hexagonal hafnium gallium nitride Hf2GaN [P6_3/mmc]; r2SCAN; phonon-limited resistivity at 300 K: 22.5 μΩ cm
monoclinic As3PSe6 [Pm]; r2SCAN+D3(BJ); volume: 23.6 Å³/atom
tetragonal ordered Sr0.5Ca0.5O [I4_1/amd], uniaxially strained by +3% along [110]; PBEsol (remark: without LO-TO splitting); highest zone-center phonon frequency: 357 cm-1
rhombohedral cesium sodium mercury antimonide Cs2Na2HgSb2 [R-3m]; PBEsol (remark: without LO-TO splitting); highest zone-center phonon frequency: 195 cm-1
hexagonal calcium zinc oxysulfide [P6_3mc]; HSE06 (remark: without LO-TO splitting); highest zone-center phonon frequency: 622 cm-1
tetragonal silver monoxide [P4_2/mmc]; r2SCAN (remark: without LO-TO splitting); highest zone-center phonon frequency: 467 cm-1
orthorhombic barium tin sulfide Ba3SnS4 [Pmm2], pressure: 4 GPa; r2SCAN (remark: without LO-TO splitting); highest zone-center phonon frequency: 276 cm-1
HfZrCdAg [P4mm]; PBEsol; volume: 20.1 Å³/atom
orthorhombic antimony orthophosphate [Cmcm]; OFR2 (remark: doubtful); hole mass (harmonic mean over directions): 0.642 m_e
trigonal tin sesquiselenide [P-3m1]; rVV10; density of states within about 0.2 eV of the Fermi level: 0.464 states/eV per atom
hexagonal yttrium nickel silicide YNiSi [P6_3/mmc]; PBEsol; bulk modulus: 112 GPa
half-Heusler TiPdGe; rSCAN; volume: 17.2 Å³/atom; vs experiment: TiPdGe (P-62m): volume 15.52 Å³/atom (293 K, diffraction)
Mn4HgSTe4 [R3m], on the lattice of Mg4HgSTe4; BLYP; density of states within about 0.2 eV of the Fermi level: 0.510 states/eV per atom; spin polarisation near the Fermi level: -74.53 %; largest spin moment on one atom: 4.394 μB
tetragonal NaAgCdSnS4 [I-4]; PBEsol; lowest optical phonon at the zone centre (negative if imaginary): 42.01 cm⁻¹
trigonal germanium(II) sulfide [P3m1], biaxial ε∥ = +2%, (0001) plane; rev-vdW-DF2; lowest optical phonon at the zone centre (negative if imaginary): 217.9 cm⁻¹
tetragonal cesium rubidium sulfide CsRbS [P4_2/mmc]; PBEsol+D3; volume: 38.4 Å³/atom